DFT results

Calculations on tetragonal Ta4N3 (space group I4/mmm) with r²SCAN yield a phonon-limited in-plane resistivity ρab at 300 K of 26.14 μΩ cm, a 300 K lattice-scattering resistivity along c of 48.16 μΩ cm, an EPC constant λ of 0.806 and an electronic mean free path ℓ at 300 K of 4.592 nm. With LDA, we obtain for MgCN2 (space group R-3m) a calculated smallest direct gap of 4.476 eV. Calculations on Co2NiAl3 (space group C2/m) (-3% biaxial strain in the (001) plane) with PET-OMat-S (machine-learned potential) (remark: without LO-TO splitting) yield a highest optical phonon frequency at Γ of 423 cm^-1. Calculations on La2InGa3Al4 (space group Amm2) (+1.6% uniaxial strain along [001]) with HSE12s yield a density of states N(E) averaged over approximately EF ± 0.2 eV of 0.441 states/eV per atom, a ΔE vs. the undeformed cell of 1.309 meV per atom and a uniaxial stress (+ tensile, − compressive) of 1.126 GPa. Calculations on PtAu2In (space group P4/mmm) with r²SCAN yield a calculated VBM–CBM gap of 0.0 eV. Calculations on cubic strontium hexafluorozirconate (space group Fm-3m) with r²SCAN (remark: doubtful) yield an electron band mass of 3.52 m₀. Calculations on hexagonal Al2GaN3 (space group P6_3mc) (+1% biaxial strain in the (0001) plane) with HSE06 yield a calculated smallest direct gap of 4.520 eV. As measured, Al2GaN3 (alloy, P63mc) has a band gap of 4.87 eV (film, optical transmittance and reflectance). With HSE06, we obtain for LiZrSe2 (space group P-3m1) (-0.75% uniaxial strain along [0001]) a wavenumber of the lowest-lying optical phonon at the Brillouin zone centre (negative if imaginary) of 146.8 cm^-1. With evGW@r2SCAN, we obtain for trigonal PdK2C2 (space group P-3m1) a calculated smallest direct gap of 2.684 eV. In the lab, it shows a smallest direct gap of 2.55 eV (powder, diffuse reflectance). Calculations on tetragonal NaK3S2 (space group P-4m2) with HSE06 yield an E_form of -1.1 eV per atom. With GW (G0W0 from r2SCAN), we obtain for trigonal Al3PSb2 (space group P3m1) a calculated smallest direct gap of 0.985 eV. With evGW0@r2SCAN, we obtain for triclinic BiIn4Sb3S4 (space group P1) a calculated VBM–CBM gap of 1.7 eV. With GW (G0W0 from r2SCAN), we obtain for LiCdPO4 (space group I-4) a calculated VBM–CBM gap of 6.0 eV. Calculations on tetragonal nitrogen (space group P4_2/mnm) with PBEsol+D3 yield a calculated VBM–CBM gap of 6.6 eV. In experiments on N2 (Pa-3), the optical gap is 8.5 eV (film, 6 K, VUV absorption). Calculations on trigonal Mo2TiS4Se2 (space group P-3m1) with HSE06 yield a calculated VBM–CBM gap of 0.0 eV. With HSE12s, we obtain for trigonal CoBaSiO6 (space group P312) (remark: not the ground state) a total magnetic moment per atom of 0.3 Bohr magnetons per atom. With r²SCAN, we obtain for CoNi3Pd2 (space group P3m1) (remark: without LO-TO splitting) a highest optical phonon frequency at Γ of 280 cm^-1. With PBEsol, we obtain for monoclinic Sn2Cd2S3Se (space group Cm) a GH of 11.04 GPa, a VRH Young's modulus of 30.18 GPa, a Poisson's ratio (Voigt–Reuss–Hill average) of 0.367, a longitudinal sound velocity vl (polycrystalline) of 3.070 km/s and a shear sound speed (polycrystalline) of 1.408 km/s. With PBEsol, we obtain for InGeGaTe3 (space group I4mm) (+2% biaxial strain in the (100) plane) a ΔE vs. the undeformed cell of 3.464 meV per atom and a mean in-plane stress σ∥ (positive = tensile) of 1.175 GPa. With PBEsol, we obtain for orthorhombic AlGaIn2N2P2 (space group Amm2) an E_form of -0.2 eV per atom. With GFN1-xTB (tight binding), we obtain for zinc-blende GeC (space group F-43m) a ΔE_mix vs. Fd-3m Ge and Fd-3m C of 1050 meV per atom. Calculations on tetragonal LiCsI2 (space group P4/nmm) (-3% uniaxial strain along [001]) with PET-OMat-S (machine-learned potential) yield a cell volume per atom of 42 A^3/atom. With TM, we obtain for trigonal Sc2S (space group P-3m1) (+3.6% uniaxial strain along [1-100]) a density of states N(E) averaged over approximately EF ± 0.2 eV of 1.015 states/eV per atom and an average band velocity magnitude at EF of 2.267 10⁵ m/s. With r²SCAN, we obtain for tetragonal PdCoTiZr (space group P4mm) a lattice constant a of 2.968 Å, a cell parameter along the c axis of 7.047 Å, a mass per unit volume of 8.145 g/cm3, an average nearest-neighbor distance ⟨dNN⟩ of 2.616 Å and a Co–neighbour distance averaged over the 4 closest atoms of 2.465 Å.